Computed values

## Pd5AuSn2 in Amm2, at 4 GPa
GGA-PBEsol results
V/N: 15.7 A^3/atom

## PtRu₃SiGe₃ in Pm
GGA-PBE results
density of states within about 0.2 eV of the Fermi energy: 0.483 states/eV per atom

## ordered PbHf₀.₅Ti₀.₅O₃ in P4/mmm
revPBE results
calculated smallest direct gap: 1.714 eV

## Au₅Ga in R32, ε_biax = +2% in the (112̄0) plane
MACE-MPA-0 (machine-learned potential) results
energy difference ΔE with respect to the unstrained lattice: 1.188 meV atom⁻¹
⟨σ_∥⟩ (tension positive): 0.569 GPa

## HfCu₃ in P6₃/mmc
vdW-DF-cx results
remark: doubtful: it includes the strain energy of another functional's geometry
E_f: 0.04 eV/atom

## Na₂HfMoO₆ in R3, uniaxial strain ε = +1% along [11̄00]
GGA-PBEsol results
remark: doubtful
harmonic average of the effective mass of holes over crystal directions: 3.200 m0

## ZrGeSi₂O₈ in C2/m
MS2 results
conduction-band effective mass: 0.86 m0

## Ni₃Cu₅ in P2/m
SevenNet-0 (machine-learned potential) results
remark: without LO-TO splitting
highest Γ-point phonon frequency: 257 cm^-1

## t-Se
revPBE+D3 results
calculated smallest direct gap: 0.594 eV
experiment: smallest direct gap = 1.95 eV (at an unstated temperature)

## VTi3Si2Ge2 in Pmmm
GGA-PBEsol results
lowest zone-center optical phonon frequency (negative if imaginary): 52.65 cm^-1

## MgFeO2 in R-3m, +2% uniaxial strain along [1-100]
optB86b-vdW results
net magnetic moment μ: 1.00 μB per atom

## β-quartz SiO₂, ε_biax = -2% in the (112̄0) plane
GGA-PBE results
remark: doubtful
harmonic average of the effective mass of holes over crystal directions: 2.510 m0

## Mn3Fe3Ga2C2 in P-4m2
GGA-PBE results
crystal density: 7.538 g/cm3
average nearest-neighbour interatomic distance: 2.050 Å
lattice parameter a: 3.786 Å
c-axis lattice parameter: 7.620 Å
⟨d_NN⟩ (Mn site, 2-fold coordination): 1.903 Å

## Cs₃HoBr₆ in Fm3̄m, at 1.5 gigapascals
GGA-PBEsol results
remark: doubtful
conduction-band effective mass: 7.21 m0

## ordered AlP₀.₅As₀.₅ in R3m, sheared by +2.4% between the [0001] and [11̄00] axes
GGA-PBEsol results
calculated electronic band gap: 1.17 eV

## hexagonal Li₃P
SevenNet-l3i5 (machine-learned potential) results
E_f: -0.71 eV/atom